Calculated properties

Q: What does r2SCAN give for Al1 O6 Te1 Y1 in P-31c, trigonal?
A: The lattice thermal conductivity in its best direction at 300 K by the Boltzmann equation in r2SCAN is 12.63 W/(m K) and the rise in the lattice thermal conductivity in r2SCAN at 300 K with one isotope of each element is 0.88 %.

Q: What does r2SCAN+rVV10 give for MgZnSnO4 in P4122?
A: The volume is 11.4 Å³ per atom.

Q: What does r2SCAN, harmonic give for Na4AgF5 in Immm?
A: The top of the phonon spectrum by r2SCAN is 411 cm⁻¹, the lowest phonon among the waves that double the cell (negative if imaginary) by r2SCAN is 42 cm⁻¹, the ratio of the lowest phonon gap's upper edge to its lower (1 if there is no gap) by r2SCAN is 1 and the harmonic heat capacity per volume at 298 K by r2SCAN is 2.955 MJ/(m³·K).

Task: estimate the r2SCAN result for Dy1 Li3 P2 in P-3m1, trigonal.
Answer: shear modulus 57 GPa and Young's modulus 134 GPa

Task: estimate the derived from AMSET without the carriers' screening of phonons (r2SCAN's bands fitted to HSE06's, with spin-orbit coupling), and from the phonons' Boltzmann equation (r2SCAN) result for BaSr2AlO4F in I4/mcm.
Answer: peak figure of merit with electrons at 600 K for the lattice scaled from 300 K 0.107

Q: What does r2SCAN give for Ca3Bi2V3O14 in P-1?
A: The density is 5.07 g/cm³, the energy above competing phases is 71 meV/atom, the cohesive energy is 5.45 eV/atom and the states at Fermi level is 0.21 per eV per atom.

Q: What does r2SCAN give for Cd1 Mg3 O4 in Pmn2_1, orthorhombic?
A: The density is 4.04 g/cm³, the energy above competing phases is 106 meV/atom and the cohesive energy is 4.63 eV/atom.

Task: estimate the Boltzmann equation in PET-MAD, on a structure that the potential relaxed and DFT didn't result for Mg1 P2 Si1 in I-42d, tetragonal (temperature: 300).
Answer: mean lattice thermal conductivity at 300 K by the Boltzmann equation in a learned potential 29.56 W/(m K), lattice thermal conductivity in its best direction at 300 K by the Boltzmann equation in a learned potential 30.05 W/(m K), lattice thermal conductivity in its worst direction at 300 K by the Boltzmann equation in a learned potential 28.57 W/(m K), ratio of the best direction's lattice thermal conductivity to the worst's at 300 K by the Boltzmann equation in a learned potential 1.05, mean lattice thermal conductivity with one isotope of each element at 300 K by the Boltzmann equation in a learned potential 30.28 W/(m K) and mean width of the phonons, as a share of their frequency, at 300 K by the Boltzmann equation in a learned potential 0.54 %

Q: What does r2SCAN give for KLaTiNbO6 in F-43m?
A: The formation energy is -3.15 eV per atom.

Task: estimate the r2SCANh result for O8 Si1 Sn6 in F-43m, cubic.
Answer: formation energy -1.66 eV per atom

Q: What does Boltzmann equation in r2SCAN+rVV10 give for As3 Ge3 Rb1 in Pnma, orthorhombic?
A: The share of the lattice thermal conductivity that is tunnelling between modes at 300 K by the Boltzmann equation in r2SCAN is 4.00 %, the ratio of the lattice thermal conductivity in r2SCAN with dispersion forces at 300 K in the best direction to that in the worst is 13.17, the lattice thermal conductivity in r2SCAN with dispersion forces at 300 K in the worst direction is 0.43 W/(m K), the mean width of the phonons, as a share of their frequency, in r2SCAN with dispersion forces at 300 K is 1.0 % and the mean lattice thermal conductivity at 300 K by the Boltzmann equation in r2SCAN is 2.44 W/(m K).

Task: estimate the r2SCAN result for B4 Cr1 V1 in P6/mmm, hexagonal.
Answer: volume 7.9 Å³ per atom

Task: estimate the the Boltzmann equation for a metal (r2SCAN, scaled by Ziman's formula, with PBEsol's spin-orbit correction) result for Ti1 W7 in Im-3m, cubic.
Answer: phonon-limited resistivity at 77 K by Ziman's formula in r2SCAN, with any correction for spin-orbit coupling 0.85 μΩ cm

Task: estimate the the bands' velocities (r2SCAN, with PBEsol's spin-orbit correction) result for P1 Po1 Y2 in I4_1/amd, tetragonal (spin-orbit: if heavy).
Answer: plasma energy in r2SCAN, with any correction for spin-orbit coupling 3.78 eV

Q: What does r2SCAN give for β-USi2(11-22) surface?
A: The surface energy is 1.17 J/m².

Task: estimate the r2SCAN result for Hf2 N2 Se1 in P-3m1, trigonal.
Answer: density 10.31 g/cm³, energy above competing phases 14 meV/atom and cohesive energy 6.88 eV/atom

Task: estimate the HSEsol result for Al1 In1 Te3 in Cc, monoclinic.
Answer: static dielectric constant 11.2

Q: What does HSE06, of the electrons alone, at long wavelengths give for O8 Sn1 Ti3 in P2/m, monoclinic?
A: The birefringence is 0.228 and the refractive index is 2.313.

Task: estimate the r2SCAN result for LiNb2O5 in P-1 (remark: the magnetic order is undecided).
Answer: largest atomic moment 0.40 μB, magnetisation 0.13 T and lead of parallel spins over the best other order 3 meV per magnetic atom

Q: What does phonons alone in r2SCAN, at 300 K give for Ge1 N1 Zr3 in Cmcm, orthorhombic?
A: The mean free path of electrons at 300 K in r2SCAN, with any correction for spin-orbit coupling is 5.6 nm and the phonon-limited resistivity at 300 K is 36.78 μΩ cm.

Q: What does DD-RSH-CAM with spin-orbit coupling give for Ba1 Ca2 O3 in P-3m1, trigonal?
A: The computed excess of the least direct gap over the band gap by DD-RSH-CAM is 0.20 eV.

Q: What does PBEsol give for Fe1 V3 in Pm-3n, cubic?
A: The formation energy is -0.20 eV per atom.

Task: estimate the HSEsol result for wurtzite MgTe in P63mc.
Answer: volume 33.1 Å³ per atom
Experiment gives it a volume of 33.00 Å³/atom (diffraction).

Task: estimate the r2SCAN result for AuBi2 in Pa-3.
Answer: phonon-limited resistivity at 300 K 29.7 μΩ cm

Q: What does r2SCAN+rVV10 give for Ag2 Cd1 Pb1 S1 Te3 in Cm, monoclinic?
A: The shear modulus is 11 GPa and the Young's modulus is 30 GPa.

Q: What does r2SCAN, for the best-conducting or the mean polarisation give for B2 La3 N4 in Immm, orthorhombic?
A: The photon energy at which transitions between bands give an ε2 of 1 for the best-conducting or the mean polarisation is 0.40 eV.

Task: estimate the HSE06 result for Cu2Ga2Se3S in C2.
Answer: computed band gap 1.55 eV
In experiments on CuGaS0.5Se1.5 (alloy, I-42d), the band gap is 1.87 eV (experimental value quoted from Samanta).

Q: What does r2SCAN give for Al3 Co14 Pr2 in R-3m, rhombohedral (remark: 4f levels left out)?
A: The computed band gap is 0.00 eV.

Task: estimate the Boltzmann equation in r2SCAN result for huebnerite MnWO4.
Answer: share of the lattice thermal conductivity that is tunnelling between modes at 300 K by the Boltzmann equation in r2SCAN 5.36 % and mean width of the phonons, as a share of their frequency, at 300 K by the Boltzmann equation in r2SCAN 1.92 %

Q: What does r2SCAN give for Ni4SnAs3 in P-6m2?
A: The formation energy is -0.26 eV per atom.

Q: What does PBEsol give for alpha-Rh2As?
A: The density is 10.26 g/cm³, the energy above competing phases is -75 meV/atom and the states at Fermi level is 0.34 per eV per atom.

Task: estimate the r2SCAN, Reuss's bound at 300 K result for Hf1 N4 Zr4 in C2/m, monoclinic.
Answer: Reuss bulk modulus at 300 K by r2SCAN 213.1 GPa